LaB5O9 (P21/c): calculated and measured properties

### Volume
| source | value | notes |
|---|---|---|
| r2SCAN meta-GGA | 9.95 Å³/atom | calculated |
| expt. | 9.90 Å³/atom | diffraction |